Simulation summary

formula	space group	system	method	remark	result	measured
HfSiC2	R3m, No. 160	neutral V(C) center (next to 3 Hf and 1 Si), 28-atom cell	DFT-LDA	-	theoretical largest spacing between adjacent energy levels near the Fermi level 0.373 eV; theoretical occupied-unoccupied gap 0.303 eV	-
CaY2Te2Se2	P2/m, No. 10	-	vdW-DF-cx	-	atomic volume 30.7 Å^3/atom	-
WMo2C3	P-6m2, No. 187	-	r2SCAN+SOC	-	N(E) within ~0.2 eV of EF 0.178 states/eV per atom	-
InGa2Sb3	P3m1, No. 156	As(Sb) center (next to 3 Ga and 1 In), 1 in 12	GGA-PBE	-	unit-cell parameter a 4.474 Å; c lattice constant 10.96 Å; mean dopant–neighbour distance over the 4 closest atoms 2.624 Å; per-atom volume change ΔV/V0 -1.713 %	-
PbSnSeTe	R3m, No. 160	-	GGA-PBEsol	doubtful: the gap is so narrow that the bands may be crossed or inverted	theoretical Eg^dir 0.115 eV	-
HfTi3Si8	C222, No. 21	-	GGA-PBE	-	N(E) within ~0.4 eV of EF 0.331 states/eV per atom	-
Hf3SiO8	Immm, No. 71	-	GGA-PBEsol	-	mixing energy relative to SiO2 and HfO2 in the P42/mnm structure 100.5 meV atom⁻¹	-
GaAl3As2SbP	Pm, No. 6	-	PBE0	-	theoretical largest spacing between adjacent energy levels near the Fermi level 2.110 eV; theoretical occupied-unoccupied gap 2.110 eV	-
WTiC2	P-6m2, No. 187	(11-20) slab, 7.2 Å film	GGA-PBEsol	doubtful: the k-mesh, or the interpolation on it, may be too coarse	N(E) within ~0.2 eV of EF 0.522 states/eV per atom	-
KHgSb	P-6m2	-	HSE	-	theoretical electronic band gap 0.00 eV	KHgSb (P63/mmc): band gap 0.2 eV (roughly, an indirect gap, at 10 K, by angle-resolved photoemission, on a single crystal)
Ge7C	Cm, No. 8	(010) slab, 9.5 Å film	r²SCAN	-	ionization potential 4.63 eV	-
sodium chloride (NaCl)	-	neutral V(Cl) center, 54-atom cell	GGA-PBEsol	-	total magnetization of the cell 1.001 Bohr magnetons; maximum site-projected spin moment 0.012 Bohr magnetons	-
TaNbCN	P3m1	(11-20) surface, 9.0 Å film	r²SCAN	-	mean nearest-neighbour distance 2.122 Å; height difference between the highest and lowest nuclei in the film 7.544 Å; shortest interatomic distance 2.001 Å	-
rock-salt HfC	Fm-3m	-	r²SCAN	-	N(E) within ~0.4 eV of EF 0.123 states/eV per atom; polycrystalline shear modulus in the Voigt-Reuss-Hill approximation 194.5 GPa; E_VRH 461.8 GPa; elastic modulus C11 516.2 GPa; elastic modulus C12 110.6 GPa; elastic modulus C44 189.2 GPa	shear modulus 179 GPa (ceramic, 298 K, self-bonded sintered compact), Young's modulus 425 GPa (face-centered cubic), C11 500 GPa (B1 NaCl, 298 K), C12 114 GPa (B1 NaCl, 298 K), C44 180 GPa (B1 NaCl, 298 K)
TiSnS3Se	P3m1, No. 156	neutral Sn(i) center, 24-atom cell, from the pure elements	DFT-LDA	doubtful: it includes the strain energy of another functional's geometry	formation energy E_f 0.28 eV	-
Ga5P2As3	Imm2, No. 44	(100) slab, 3.9 Å film	HSE06@PBE	doubtful: the k-points may have missed a band edge, or a crossing of bands	theoretical Eg^dir 2.427 eV	bulk GaAs0.6P0.4 (alloy, F-43m): band gap 1.91 eV (300 K)